Simulation summary

| compound | symmetry | system | method | remark | result | experiment |
|---|---|---|---|---|---|---|
| Sr2ZrTiO6 | Fm-3m | - | SCAN | - | average electron effective mass 0.66 m₀ | - |
| MgPbO3 | Pm-3m | - | MACE-MPA-0 (machine-learned potential) | - | cell volume per atom 14.6 Å³ per atom | - |
| MoSTe | R3m, #160 | biaxially strained by +3% in the (0001) plane | GW (G₀W₀@PBE) | - | calculated Eg^dir 1.495 eV | - |
| AlBNAs | P-6m2 | - | PBE+D3(BJ) | - | cell length a 3.253 Å; lattice parameter c 6.509 Å; volumetric mass density 3.527 g/cm^3; average nearest-neighbor distance 1.878 Å | - |
| MnTe | P63/mmc | at 4 GPa | PBEsol | doubtful | mean density of states in a window of roughly ±0.2 eV centred on EF 0.549 states/eV per atom | - |
| indium mononitride (InN) | P6₃/mmc, #194 | - | PET-OMat-S (machine-learned potential) | - | ΔEf 0.41 eV atom⁻¹ | InN (wurtzite, P63mc): formation enthalpy -4.6 kcal/mol (298 K) |
| wurtzite aluminium nitride | P6₃mc, #186 | +3.6% shear, axes [0001] and [112̄0] | GLLB-SC | - | calculated VBM–CBM gap 6.47 eV | unstrained AlN (wurtzite, P63mc): band gap 6.3 eV (298 K) |
| dicobalt germanide (Co₂Ge) | Pnma, #62 | -0.75% strain applied along the [100] axis | PBE | - | cell volume per atom 11.6 Å³ per atom | - |
| AuTe₂I | Pmma, #51 | +1% strain applied along the [001] axis | PBE | - | cell volume per atom 32.4 Å³ per atom | unstrained AuTe2I (Pmma): volume 30.24 Å³/atom (diffraction) |
| InAlAsSb | P4̄m2, #115 | - | TPSS | - | cell volume per atom 29.3 Å³ per atom | - |
| VAlO₃ | R32, #155 | ε_biax = +1.5% in the (0001) plane, all other strains zero | PBEsol | - | spin polarization near EF 100 %; largest atomic spin magnetic moment 1.830 μB; E_strain 6.883 meV/atom; average in-plane normal stress (+ tensile, − compressive) 8.261 GPa | - |
| Cd₂Zn₃Se₄Te | Imm2, #44 | ε_biax = +3% in the (001) plane, all other strains zero | revPBE | - | average electron effective mass 0.06 m₀ | - |
| TiTaSi₄ | C2/m, #12 | biaxially strained by +0.5% in the (001) plane | PBEsol | - | cell volume per atom 14.4 Å³ per atom | - |
| TiMo | Cmmm, #65 | - | revPBE | - | mean density of states in a window of roughly ±0.2 eV centred on EF 1.219 states/eV per atom; mean Fermi speed 4.364 10⁵ m/s | - |
| Sr2TiMoO6 | I4/m | -4.5% uniaxial strain along [100] | PBE | - | cell volume per atom 12.3 Å³ per atom | - |
| indium sesquitelluride (In₂Te₃) | - | nanosheet, biaxial strain ε∥ = +1.5% | LDA | - | vacuum work function 5.59 eV | - |